First-principles data

Formula & Space group & System & Theory & Volume [Å³ per atom] & experiment \\
\hline
Cs$_{4}$AuH$_{3}$ & #47 & - & DFT-HSE06 & 38.5 & - \\
Li$_{3}$PO$_{4}$ & #121 & - & SevenNet-0 (machine-learned potential) & 10.1 & Li3PO4 (Pnma): volume = 9.83 Å³/atom (diffraction) \\
Co$_{2}$Cu$_{5}$Al & #166 & - & EAM (force field) & 12.2 & - \\
Na$_{4}$Ga$_{3}$Ge & #25 & - & PET-OMAD-S (machine-learned potential) & 25.7 & - \\
Zr$_{2}$WSi$_{2}$ & #127 & (001) biaxial strain, ε = +2.4% & MACE-MPA-0 (machine-learned potential) & 17.3 & - \\
orthorhombic CrI$_{2}$ & - & - & HSE06+D3 & 34.8 & volume = 33.43 Å³/atom (diffraction) \\
Mg$_{5}$RhAg & #123 & - & DFT-PBEsol & 19.4 & - \\
Zr$_{3}$SnSe$_{6}$Te$_{2}$ & #1 & P = 2 GPa & rev-vdW-DF2 & 26.1 & - \\